BaAuZnIn [R3m, no. 160], neutral nitrogen interstitial defect ($\mathrm{N_{i}}$), 32 atoms per supercell by r²SCAN → largest shift of a host atom 0.521 Å
ZrPtSSe$_{3}$ [Cm, no. 8], sheet, 1-layer slab by MS-PBEl (remark: doubtful) → ionization energy 5.45 eV
Ba8RhAu2Cu [P2/m], neutral Cu interstitial, 24-atom cell by r²SCAN → density of states within about 0.4 eV of the Fermi level 0.744 states/eV per atom
YNiAl4Ge2 [R-3m] by HSE → density of states within about 0.2 eV of the Fermi level 0.142 states/eV per atom
Ce$_{3}$TiSb$_{5}$ [P6$_{3}$/mcm, no. 193] by r²SCAN → density of states within about 0.4 eV of the Fermi level 0.720 states/eV per atom, spin polarisation near the Fermi level 56.17 %, largest spin moment on one atom 0.968 μB; vs experimental value: ordered moment 2.15 μB (for Ce, 1.5 K, neutron powder diffraction)
BaAl$_{2}$S$_{4}$ [I422, no. 97], (100) facet, 11.5 Å slab by PBEsol+D3(BJ) → ionization energy 6.08 eV
PtPd2Ni9 [P4/mmm], Ga substituting for Pt, 1 in 4 by GGA-PBEsol → density of states within about 0.4 eV of the Fermi level 1.463 states/eV per atom, spin polarisation near the Fermi level -57.60 %, net spin moment of the cell 26.43 μB, largest spin moment on one atom 0.725 μB
CaScPt$_{2}$Al [I$\bar{4}$m2, no. 119] by r²SCAN → density of states within about 0.4 eV of the Fermi level 0.527 states/eV per atom
TeSe [P2$_{1}$2$_{1}$2$_{1}$, no. 19], (001) facet, 5.6 Å slab by HSE → calculated smallest direct gap 1.568 eV; vs experimental value: bulk Se0.5Te0.5 (alloy, P3121): optical gap 0.75 eV (approximate, nominal composition, optical absorption)
Mg4Y3Cu2 [C2/m], (001) surface, 7.6 Å film by GGA-PBEsol (remark: doubtful) → density of states within about 0.2 eV of the Fermi level 0.794 states/eV per atom
Y$_{2}$Sn$_{3}$Si [C222$_{1}$, no. 20] by PET-OMAD-S (machine-learned potential) → volume 25.3 Å³/atom
SrWO4 [C2/c], Rh substituting for W, 1 in 4 by HSE → calculated gap between filled and empty levels 1.681 eV, net spin moment of the cell 1 μB, largest spin moment on one atom 0.400 μB
WCoGe2Si2 [P4/mmm], Ga substituting for Si, 25% Ga by vdW-DF-cx → density of states within about 0.4 eV of the Fermi level 0.296 states/eV per atom
Sc$_{4}$GeO$_{8}$ [C2/m, no. 12] by HSE → lattice constant a 12.16 Å, lattice constant b 3.090 Å, lattice constant c 9.903 Å, density 4.076 g/cm³, mean distance to the nearest neighbour 1.965 Å, β of the conventional cell 123.6 °
MgTiPt$_{6}$ [P4/mmm, no. 123], neutral platinum antisite on the magnesium site (PtMg), 32 atoms per supercell by OFR2 → density of states within about 0.4 eV of the Fermi level 0.735 states/eV per atom
SrZnF$_{4}$ [C2/c, no. 15], lutetium substituting for strontium (LuSr), 1 out of 4 by PBEsol+D3 (remark: doubtful) → net spin moment of the cell 0.117 μB, largest spin moment on one atom 0.052 μB
Ba$_{2}$Pt$_{6}$GaGe [R$\bar{3}$m, no. 166], rubidium substituting for barium (RbBa), 1 out of 6 by r²SCAN → lattice constant a 6.731 Å, lattice constant c 16.71 Å, mean distance from the doped site to its 13 nearest neighbours 3.543 Å, change in volume per atom 0.011 %
YTi$_{2}$Co$_{2}$ [I4/mmm, no. 139] by SevenNet-0 (machine-learned potential) (remark: doubtful: it relaxed to a cell whose proportions differ from the given one's by over 8%) → energy of formation -0.34 eV/atom
SrNi$_{2}$Si [Pmmn, no. 59] by DFT-LDA → density of states within about 0.2 eV of the Fermi level 0.405 states/eV per atom
PtPdTe$_{2}$Se$_{2}$ [Pc, no. 7], neutral tellurium antisite on the selenium site (TeSe) (next to 1 Pd, 2 Pt and 1 Te), 24 atoms per supercell by HSEsol → calculated gap between filled and empty levels 0.000 eV
Be$_{3}$HgTeS$_{3}$ [R3m, no. 160] by DFT-LDA (remark: doubtful: it includes the strain energy of another functional's geometry) → energy of mixing from Be3HgTe4 and Be3HgS4 in the P-43m structure 54.87 meV/atom
CdHgZn$_{6}$TeSe$_{7}$ [Cm, no. 8] by MACE-MPA-0 (machine-learned potential) → energy of formation -0.60 eV/atom
Na$_{3}$Ba$_{3}$AsSb$_{2}$, (10-10) film, around 7 Å in thickness, indices relative to the ordered structure's axes, outermost Ba exchanged for Ca by r²SCAN → electron affinity 3.18 eV
CeU$_{3}$B$_{3}$C$_{5}$ [Pmm2, no. 25] by GGA-PBEsol → energy of formation -0.35 eV/atom
Ca2LaInSe2S2 [P2/m] by r²SCAN → elastic Debye temperature 266.4 K
Sc$_{3}$Ir$_{2}$Cu [P4/mmm, no. 123], (110) facet, 8.9 Å slab by BEEF-vdW → calculated band gap 0.00 eV
SrGeV$_{2}$O$_{8}$ [C2/m, no. 12], (100) facet, 12.6 Å slab by GGA-PBEsol → electron affinity 5.32 eV
MgCdZn$_{3}$Te$_{5}$, (010) film, thickness ≈ 9 Å, indices referred to the ordered cell by HISS → calculated smallest direct gap 3.103 eV
Au$_{3}$InGaSn [P2$_{1}$/m, no. 11], neutral tin antisite on the gallium site (SnGa), 24 atoms per supercell, pure elements as reference by r²SCAN → defect formation energy 0.41 eV
hexagonal La$_{2}$O$_{3}$ [P$\bar{3}$m1, no. 164] by HISS → mean electron mass 0.97 m_e
ZrRh$_{5}$Al$_{4}$ [P4/mmm, no. 123] by HSE → density of states within about 0.2 eV of the Fermi level 0.193 states/eV per atom
CaMgCu [Pbcm, no. 57], (100) facet, 5.7 Å slab by HSEsol → density of states within about 0.2 eV of the Fermi level 0.521 states/eV per atom